First-principles data

At the DFT-HSE06 level, Br2 Ni1 S2 Se4 [P1̄] shows a calculated band gap of 1.91 eV. At the DD-r²SCANH with spin-orbit coupling level, half-Heusler lithium zinc nitride shows a calculated band gap of 2.18 eV. As measured, it has a band gap of 1.91 eV (at an unstated temperature). At the DFT-PBE level, Al1 Mo1 Ti2 [Fm3̄m] shows a calculated band gap of 0.00 eV. At the r²SCAN+D4 level, sulphur tetrafluoride (SF₄) [Fdd2] shows a calculated band gap of 5.21 eV. At the DFT-r2SCAN level, Hf1 Ir2 Si1 [Fm3̄m] (NM calculation) shows a calculated band gap of 0.00 eV. According to DFT-HSE06, H2 Mg1 O4 Sn1 [P2₁] has a calculated band gap of 4.36 eV. According to DFT-r2SCAN, Hf6PdSb [Pm-3] has a calculated band gap of 0.00 eV. According to HSEsol, Ba3 Cl13 K1 Sn3 [P3] has a calculated band gap of 4.51 eV. According to DFT-HSE06, Cu1 Sc1 Sr1 Te3 [Cmcm] has a calculated band gap of 0.96 eV. At the DFT-HSE06 level, Ca3SbBr6 [P-3m1] shows a calculated band gap of 2.00 eV. According to DFT-r2SCAN, B4 Co9 U4 W2 [P6/mmm] has a calculated band gap of 0.00 eV. At the DFT-HSE06 level, HfW2O8 [C2/m] shows a calculated band gap of 4.75 eV. At the DFT-r2SCAN level, Mg1 N4 Nb2 Ti1 [Pnnm] shows a calculated band gap of 0.00 eV. According to DFT-PBE, Be2 F2 O4 S1 [I4̄2d] has a calculated band gap of 6.81 eV. According to DFT-PBE, La5 Pt2 Sn1 [I4/mcm] (NM calculation) has a calculated band gap of 0.00 eV. According to DFT-r2SCAN, Ag2 Ba1 S4 Ti1 [I4̄2m] has a calculated band gap of 0.75 eV. According to r²SCAN+rVV10, cesium aluminate (CsAlO₂) [Fd3̄m] has a calculated band gap of 5.39 eV. At the GW (G0W0@r²SCAN) level, Bi2 O7 Si2 [P1̄] (start: r²SCAN) shows a calculated band gap of 5.64 eV. According to r²SCAN+D4, As3 S6 Sb1 [P1] has a calculated band gap of 1.99 eV. According to DFT-r2SCAN, Be1 Ni1 O3 [P6₃/m] has a calculated band gap of 1.75 eV. According to DFT-HSE06, Bi1 Cl2 Cu1 Se1 [Pnma] has a calculated band gap of 1.79 eV. Measurements on it find a band gap of 1.33 eV (powder, 300 K, diffuse reflectance). At the DFT-r2SCAN level, I2 Li1 N1 Sr2 [P3̄m1] shows a calculated band gap of 2.45 eV. According to r²SCAN+D4, (Cl₂O)(Cl₂)₂·H₂O [P2₁] has a calculated band gap of 2.12 eV. At the HSEsol level, Al3 Na1 Te5 [P1] shows a calculated band gap of 2.62 eV. According to DFT-HSE06, K1 N2 P1 [I4̄2d] has a calculated band gap of 5.27 eV. At the an optimally tuned hybrid with spin-orbit coupling level, AlWO4 [C2/m] shows a calculated band gap of 2.80 eV. At the DFT-r2SCAN level, L21 AgAuZn₂ shows a calculated band gap of 0.00 eV. According to DFT-r2SCAN, barium hexafluoroplumbate (BaPbF₆) [R3̄m] has a calculated band gap of 3.87 eV. At the r²SCAN+U level, Ac2 Cr1 Ni1 O6 [I4/mmm] shows a calculated band gap of 0.55 eV. At the DFT-r2SCAN level, Bi2 Co1 Fe1 O6 [P4mm] shows a calculated band gap of 1.56 eV. At the HSEsol level, Li4BaSrTe4 [P-3m1] shows a calculated band gap of 2.67 eV. At the DD-r²SCANH level, sodium cyanate (NaOCN) [Cm] shows a calculated band gap of 8.76 eV.